Within GGA-PBEsol, Si2Ge3 in Imma is found to have a lowest optical phonon at the zone centre (negative if imaginary) of 65.27 cm⁻¹, a mean lattice thermal conductivity at 300 K of 41.66 W/(m K) and a mean lattice thermal conductivity at 300 K with a single isotope of each element of 48.44 W/(m K).
W5Al in P4/mmm was studied in r²SCAN, where its lowest optical phonon at the zone centre (negative if imaginary) equals 70.20 cm⁻¹.
Within HSE06+D3, C2F4 in P21/c (at 4 GPa) is found to have a theoretical smallest direct gap of 6.915 eV.
Y5Te in P4/mmm was studied in HSE (remark: doubtful: it includes the strain energy of another functional's geometry), where its formation energy equals -0.42 eV per atom.
Within GGA-PBEsol, SrPdSb in P-6m2 is found to have a volume of 26.2 Å³ per atom.
Within SG4, Hf4RhZn in P4/mmm is found to have a formation energy of -0.41 eV per atom.
Within HSE, PbPtS3Te in P3m1 is found to have a density of states within about 0.2 eV of the Fermi level of 0.288 states/eV per atom.
Within GGA-PBEsol, Cs3Cl2I in P-3m1 (remark: without LO-TO splitting) is found to have a highest zone-center phonon frequency of 129 cm⁻¹.
Within PET-OMAD-S (machine-learned potential), InAl5As3Sb3 in P3m1 is found to have an elastic constant C44 of 25.36 GPa, a Poisson's ratio (Hill average) of 0.276, a Vickers hardness (empirical estimate) of 4.366 GPa, a longitudinal speed of sound in a polycrystal of 4.647 km/s, a transverse speed of sound in a polycrystal of 2.584 km/s and an elastic Debye temperature of 286.2 K.
Within GGA-PBEsol, LaYMo2N6 in Amm2 (biaxial ε∥ = -0.75%, (010) plane) is found to have a lowest optical phonon at the zone centre (negative if imaginary) of 85.26 cm⁻¹.
Within r2SCAN+D3(BJ), TiSe2Cl2 in P-1 is found to have a hole mass (harmonic mean over directions) of 1.743 m_e.
Within mBEEF, Sr3BaS4 in Pm-3m is found to have a volume of 29.5 Å³ per atom.
cubic BP was studied in PET-OMAD-S (machine-learned potential), where its volume equals 11.5 Å³ per atom. In the lab, it shows a volume of 11.77 Å³/atom (diffraction).
SiP in P-3m1 (biaxial ε∥ = -0.5%, (0001) plane) was studied in rev-vdW-DF2, where its volume equals 20.3 Å³ per atom. Experimentally, unstrained SiP (Cmc21) has a volume of 20.64 Å³/atom (293 K, diffraction).
Within r²SCAN, PtRh in Pmmn is found to have a density of states within about 0.2 eV of the Fermi level of 1.621 states/eV per atom, a Drude plasma energy (mean over directions) of 7.340 eV and a resistivity times mean free path, ρλ (mean over directions) of 4.233 10⁻¹⁶ Ω m².
Within HSE, Zr2GaC in R-3m is found to have a theoretical band gap of 0.00 eV.
BaSr3Cl4Br4 in I4mm was studied in HSE, where its theoretical band gap equals 5.41 eV.
Within r²SCAN, YCuOSe in P4/nmm (pressurized to 10 GPa) (remark: without LO-TO splitting) is found to have a highest zone-center phonon frequency of 569 cm⁻¹.
Within GGA-PBEsol, SrAu2Cd in R-3m (on the lattice of SrAu2In) is found to have a resistivity at 300 K of 11.4 μΩ cm.
BaSr2ZnSi2O8 in P-3m1 (-2.25% biaxial strain in (11-20), no Poisson relaxation) was studied in HSE, where its theoretical band gap equals 6.69 eV.
Within r²SCAN, Ca3MgCu2 in P4/mmm is found to have a lattice constant a of 3.533 Å, a lattice constant c of 12.04 Å, a density of 3.001 g/cm³, a mean distance to the nearest neighbour of 3.130 Å and a mean distance from Cu to its 8 nearest neighbours of 3.061 Å.
Ta2CuAl in I4/mmm was studied in SevenNet-l3i5 (machine-learned potential), where its lowest optical phonon at the zone centre (negative if imaginary) equals 105.6 cm⁻¹.
Within HSE, TaNb2Ru2N5 in P3m1 (remark: doubtful: it includes the strain energy of another functional's geometry) is found to have a formation energy of -0.22 eV per atom.
Within GGA-PBEsol, BaIr in R-3m is found to have a volume of 36.1 Å³ per atom.
Within SevenNet-0+D3(BJ) (machine-learned potential), CsKNaLuF6 in I-4 (remark: doubtful: the cell and its end members may not have kept one structure) is found to have an energy of mixing from K2NaLuF6 and Cs2NaLuF6 in the I4/m structure of 9.798 meV/atom.
W3MoRh2 in Fmm2 was studied in GGA-PBEsol (remark: without LO-TO splitting), where its highest zone-center phonon frequency equals 343 cm⁻¹.
Within MACE-MPA-0 (machine-learned potential), wurtzite MgTe in P63mc (+3% shear strain between [11-20] and [1-100]) is found to have an energy relative to the unstrained cell of 1.087 meV/atom and a shear stress of 0.339 GPa.
Cu4HgO5 in I4/m was studied in HSE (remark: doubtful: the run may have ended in a false, metastable or unconverged electronic or spin state), where its density of states within about 0.2 eV of the Fermi level equals 0.400 states/eV per atom.
Within WC, Zr3NbN2 in Amm2 (remark: doubtful: it includes the strain energy of another functional's geometry) is found to have a formation energy of -1.29 eV per atom.
Within GGA-PBEsol, GaAlAsSb in R3m is found to have an elastic constant C44 of 29.79 GPa, a Poisson's ratio (Hill average) of 0.267, a Vickers hardness (empirical estimate) of 4.901 GPa, a longitudinal speed of sound in a polycrystal of 4.658 km/s, a transverse speed of sound in a polycrystal of 2.626 km/s and an elastic Debye temperature of 294.0 K.
Within HSE, NbRh in P4/mmm (under +2.4% shear between [100] and [001]) is found to have a theoretical band gap of 0.00 eV. In experiments on unstrained NbRh (L1_0, P4/mmm), the band gap is 0 eV (a metal, no gap).
Within HSE, Ga5P2As2Sb in R3m (biaxial ε∥ = -0.5%, (10-10) plane) is found to have a theoretical smallest direct gap of 0.502 eV, an energy relative to the unstrained cell of 0.576 meV/atom and a mean in-plane stress, positive in tension of -0.808 GPa.